DFT results

compound; space group; system; method; remark; computed bandgap energy [eV]; observed
V3ScO4Cl4; Fmm2, no. 42; -; HSE06+D3(BJ); -; 2.46; -
Ti2NbTaC3; R3m, no. 160; at the lattice parameters of TaNbW2C3; DFT-r2SCAN; -; 0.00; -
monoclinic SnCu2S3; -; [001] axis strained by +1%, remaining dimensions unchanged; HISS; -; 1.39; -
HfCl2Br2; P2/c, no. 13; -; rVV10; -; 3.15; -
NiTaTi2; P4/mmm, no. 123; -; DFT-HSE06; -; 0.00; -
Rb3SbTe3; R3m, no. 160; -; DFT-r2SCAN; -; 1.31; -
B2NP; R3m, no. 160; -; DFT-HSE06; -; 0.97; -
InKRb2IBr3; Pm, no. 6; -; DFT-HSE06; -; 3.90; -
Ti2BaN3; Immm, no. 71; -; LDA (VWN); -; 0.00; -
NbMnRuIr; F-43m; +1% biaxial strain in the (111) plane; LAK; -; 0.00; -
Y4VP2Se; P2/m; -; DFT-r2SCAN; -; 0.00; -
BiY6O12; R-3, no. 148; -0.8% strain applied along the [0001] axis; DFT-PBEsol; -; 0.00; -
PtS2Cl2; C2/m, no. 12; +2.4% strain applied along the [010] axis; rev-vdW-DF2; -; 0.56; -
LaIBr2; Cmc21; +1% uniaxial strain along [100]; HSE06+D3(BJ); -; 3.45; -
NiAs-type AlP; -; under 4 GPa pressure; DFT-r2SCAN; -; 0.00; AlP (F-43m) at ambient pressure: band gap 2.4 eV (300 K)
ZrGeO4; Cmmm, no. 65; +1.6% (010) biaxial strain, out-of-plane dimension fixed; DD-r²SCANH; -; 3.56; -
HfSTe; R-3m, no. 166; -; r²SCAN+D3(BJ); doubtful: the gap is so narrow that the bands may be crossed or inverted; 0.08; -
Mo4Ta; I4/mmm, no. 139; -; HSE12s; -; 0.00; -
AlInB2P4; Pmm2, no. 25; under 10 GPa pressure; r²SCANh; -; 0.82; -
Ru2LaP2; Fmmm, no. 69; -; DFT-r2SCAN; -; 0.00; Ru2LaP2 (phase not stated): band gap 0 eV (a metal, no gap)
LiHf2N3; P-3m1; -; DFT (LDA); -; 1.85; -
CaZnOS; P63mc; -0.75% uniaxial strain along [11-20]; DFT-HSE06; -; 4.05; CaZnOS (P63mc): optical gap 4.5 eV (the peak of the host exciton's band, not its onset, at 10 K, by luminescence excitation spectroscopy, on a powder)
Hf2GeN4; I-42d, no. 122; -; DD-RSH-CAM; -; 3.14; -
Hf2TaMoS4Se4; C2/m; -; HSE06+D3(BJ); not the ground state; 0.00; -